[rev-vdW-DF2] Pt3Ag2, (0001)-oriented film, approximately 12 Å thick, with Ni on the outermost Pt sites: calculated energy gap = 0.00 eV
[r2SCAN+D3(BJ)] alpha-NaVO3 (space group C2/c), (001) surface, 11.1 Å film: calculated energy gap = 3.34 eV; vs observed: bulk NaVO3 (C2/c): band gap 3.1 eV (powder, 295 K, diffuse reflectance)
[HSE06 hybrid DFT] La2Cu4As2P (space group C222_1): calculated energy gap = 0.00 eV
[HSE06 hybrid DFT] MgSnP (space group P4/nmm), (100)-oriented surface, 17.5 Å thick: calculated energy gap = 0.00 eV
[r2SCAN meta-GGA] HfMoN2 (space group P-6m2), (11-20)-oriented surface, 8.8 Å thick: calculated energy gap = 0.00 eV
[r2SCAN+rVV10] VCr2Mn (space group F-43m) (remark: doubtful): calculated energy gap = 0.00 eV
[HSE06 hybrid DFT] Sr2Sc4SO7 (space group C2/m): calculated energy gap = 3.03 eV
[rVV10] Ta2BSe2 (space group R-3m), atomically thin sheet, number of layers: 1: calculated energy gap = 0.00 eV
[WC] RbLiBr2 (space group P4/nmm), (001) surface, 9.6 Å film: calculated energy gap = 3.93 eV
[PBEsol+DMFT] Fe3RuCo2Ni2 (space group Fmm2): calculated energy gap = 0.00 eV
[DFT-LDA] LaNiGeN (space group P4/nmm), (100)-oriented surface, 3.8 Å thick: calculated energy gap = 0.00 eV
[HSE06 hybrid DFT] Zn2InAl2 (space group I4/mmm), (100) surface, 9.9 Å film: calculated energy gap = 0.00 eV
[DFT-LDA] BeHg2Te3 (space group Cmc2_1): calculated energy gap = 0.29 eV
[HSEsol] ZrTiN (space group C2/m), (010)-oriented surface, 7.9 Å thick: calculated energy gap = 0.00 eV
[vdW-DF-cx] AuAg (space group Pmma), (001)-oriented surface, 5.0 Å thick: calculated energy gap = 0.00 eV
[HSE06 hybrid DFT] Sr3RuC4 (space group C2/m), (010)-oriented surface, 5.6 Å thick: calculated energy gap = 0.00 eV
[GGA-PBEsol] Ba2AuN (space group R3m), (11-20) surface, 4.0 Å film: calculated energy gap = 1.03 eV
[r2SCAN+D4] LaAgOSe (space group P4/nmm), (100)-oriented surface, 6.1 Å thick: calculated energy gap = 1.04 eV
[GGA-PBEsol] Mn2CoNi (space group I-4m2), (100)-oriented surface, 3.5 Å thick: calculated energy gap = 0.00 eV
[HSE06+D3(BJ)] YAlI (space group C2/m): calculated energy gap = 0.00 eV
[HSEsol] MgCu2Se2 (space group R-3m), (11-20)-oriented surface, 11.7 Å thick: calculated energy gap = 1.53 eV
[r2SCAN+SOC] Hf2IrSi2 (space group Immm), (100) surface, 5.6 Å film: calculated energy gap = 0.00 eV
[r2SCAN+D3(BJ)-ATM+SOC] FrNa2Bi (space group Pmmn), (100)-oriented surface, 8.2 Å thick: calculated energy gap = 0.00 eV
[r2SCAN+rVV10] NbRu5 (space group Cmmm): calculated energy gap = 0.00 eV